Task: estimate the DFT (PBEsol) result for BiS3 (space group R3m).
Answer: average volume per atom 24 A^3/atom

Q: What does r²SCAN+rVV10 give for MoSeTe (space group P6_3mc, hexagonal)?
A: The B0 is 45 GPa.

Task: estimate the DFT (PBEsol) result for Ba4Sb3 (barium antimonide) (space group I-43d, cubic).
Answer: mass density 5.445 g/cm^3, mean nearest-neighbor separation 3.479 Å, a-axis lattice constant 10.37 Å and mean distance d_avg of the 8 nearest atoms from the Sb site 3.592 Å

Q: What does PET-MAD-S 1.6 (machine-learned potential) give for TaZrN2 (tantalum zirconium nitride) (space group P3m1, trigonal) (pressure: 6 GPa) (remark: doubtful: it relaxed to a cell whose proportions differ from the given one's by over 8%)?
A: The average volume per atom is 14 A^3/atom.

Q: What does HSE06@PBE give for BaFCl (space group F-43m, cubic) (pressure: 4 GPa)?
A: The computed energy gap is 8.2 eV.

Task: estimate the DFT (PBE) result for Al3P2As (space group Imm2, orthorhombic).
Answer: total energy with respect to the Pmn21-ordered phase -0.985 meV per atom

Q: What does GFN1-xTB (tight binding) give for TaSi3C2Ge2 (space group P3m1, trigonal) (remark: without LO-TO splitting)?
A: The ω_max(Γ) is 870 cm^-1.

Task: estimate the r2SCAN meta-GGA result for NbP (space group I41md) (-3% uniaxial strain along [110]).
Answer: average volume per atom 16 A^3/atom

Task: estimate the DFT (PBE) result for ordered Na0.5Li1.5CO3 (space group C2/m, monoclinic) (pressure: 4 GPa).
Answer: a-axis lattice constant 8.891 Å, lattice parameter b 4.892 Å, c lattice constant 5.471 Å, mass density 2.326 g/cm^3, mean nearest-neighbor separation 1.560 Å and shortest O–X distance (X in the first shell) 1.290 Å

Task: estimate the PET-MAD-S 1.6 (machine-learned potential) result for Cs2AuF4 (cesium gold fluoride) (space group I4/mmm, tetragonal) ((001) in-plane biaxial strain of +1.2%).
Answer: energy relative to the unstrained structure 1.144 meV per atom and mean biaxial stress (tension positive) 0.692 GPa

Task: estimate the PBE+D3(BJ) result for MgSnO2 (magnesium tin oxide) (space group Imma, orthorhombic) (under uniaxial strain of -2.4% in the [010] direction).
Answer: average volume per atom 16 A^3/atom

Task: estimate the DFT (PBEsol) result for ordered Hf0.75Zr0.25C (space group P4/mmm, tetragonal).
Answer: average volume per atom 12 A^3/atom

Q: What does MACE-MPA-0 (machine-learned potential) give for VNiSi4 (space group R-3m)?
A: The lowest ω_opt(Γ) (< 0 if imaginary) is 135.1 cm^-1.

Task: estimate the r2SCAN meta-GGA result for LuFe2O4 (lutetium iron oxide) (space group R-3m, rhombohedral) (FM spin arrangement).
Answer: magnetic moment per atom 1.3 Bohr magnetons per atom
When LuFe2O4 (R-3m) is measured, the net moment is 0.414 μB/atom (a saturated moment, from the magnetisation).

Task: estimate the vdW-DF-cx result for Y2GeSiO7 (space group Cm, monoclinic) (under uniaxial strain of +1.5% in the [001] direction).
Answer: CBM effective mass 0.48 m₀

Task: estimate the DFT (PBE) result for PbSi3C2Ge2 (space group Cmm2, orthorhombic) (under uniaxial strain of -1% in the [001] direction).
Answer: mean density of states in a window of roughly ±0.2 eV centred on EF 0.320 states/eV per atom, energy relative to the unstrained structure 0.535 meV per atom and uniaxial stress (tension positive) -0.847 GPa

Q: What does DFT (PBE) give for rutile GeO2 (remark: without LO-TO splitting)?
A: The ω_max(Γ) is 786 cm^-1.
Measurements on it find a highest zone-centre phonon of 870 cm⁻¹ (rutile, single crystal, B2g, Raman).

Q: What does DFT (PBE) give for Ga3ScAl2N6 (space group P31m) (+1% biaxial strain in the (0001) plane)?
A: The CBM effective mass is 0.23 m₀.

Task: estimate the DFT (PBEsol) result for LiYS2 (lithium yttrium sulfide) (space group R-3m, rhombohedral) (at the lattice parameters of LiScS2).
Answer: Hill shear modulus 47.77 GPa, E_VRH 121.3 GPa, elastic constant C11 172.1 GPa, elastic constant C12 59.87 GPa and elastic constant C13 52.68 GPa

Q: What does CHGNet 0.3.0 (machine-learned potential) give for L12 Rh3Nb?
A: The Hill shear modulus is 49.66 GPa, the E_VRH is 139.3 GPa, the elastic constant C11 is 278.1 GPa, the elastic constant C12 is 216.8 GPa, the elastic constant C44 is 68.65 GPa and the Poisson's ratio νH in the Hill approximation is 0.402.

Task: estimate the SevenNet-0 (machine-learned potential) result for ordered Mg0.4Zn0.6O (space group Imm2, orthorhombic) ((010) in-plane biaxial strain of +3%).
Answer: energy relative to the unstrained structure 14.75 meV per atom and mean biaxial stress (tension positive) 6.335 GPa

Task: estimate the DFT (PBE) result for Sr2TiIrO6 (strontium titanium iridium oxide) (space group I4/m, tetragonal).
Answer: average volume per atom 12 A^3/atom

Q: What does HSE06@PBE give for ordered Hf0.5Zr0.5SiO4 (space group I-4, tetragonal)?
A: The computed energy gap is 6.5 eV.

Task: estimate the PET-OMat-S (machine-learned potential) result for Ti2Nb3VN6 (titanium niobium vanadium nitride) (space group P3m1, trigonal) ((0001) in-plane biaxial strain of +2%).
Answer: energy relative to the unstrained structure 5.289 meV per atom and mean biaxial stress (tension positive) 4.085 GPa

Task: estimate the MS2 result for ordered LiMg0.5Hg0.5 (space group Fm-3m, cubic).
Answer: mean density of states in a window of roughly ±0.2 eV centred on EF 0.324 states/eV per atom and Fermi-surface average of vF 10.15 10⁵ m/s

Task: estimate the EAM (force field) result for PtFe (space group Pm-3m) (on the lattice of CoFe).
Answer: B0 385 GPa
In experiments on unstrained PtFe (P4/mmm), the bulk modulus is 208.1 GPa (293 K, electromagnetic acoustic resonance).

Task: estimate the HSE06@PBE result for La2TaAsO8 (space group Cm).
Answer: computed smallest direct gap 4.623 eV

Q: What does WC give for Nb2Sc2CN3 (space group R-3m, rhombohedral) ((0001) in-plane biaxial strain of -3%)?
A: The computed energy gap is 0.0 eV.

Task: estimate the AM05 result for ordered Mg0.5Zn0.5O (space group Pm, monoclinic).
Answer: CBM effective mass 0.27 m₀

Q: What does PET-OMat-S (machine-learned potential) give for intermetallic TiTaCo2 (space group P4/mmm, tetragonal)?
A: The B0 is 190 GPa.

Task: estimate the DFT (PBE) result for SnSe2O6 (space group P2_1/c, monoclinic).
Answer: average volume per atom 16 A^3/atom

Q: What does r2SCAN meta-GGA give for MgCdZn4O6 (magnesium cadmium zinc oxide) (space group P2/m, monoclinic)?
A: The a-axis lattice constant is 5.362 Å, the lattice parameter b is 3.069 Å, the c lattice constant is 7.515 Å, the mass density is 6.637 g/cm^3, the mean nearest-neighbor separation is 2.136 Å and the lattice angle β of the conventional cell is 90.00 deg.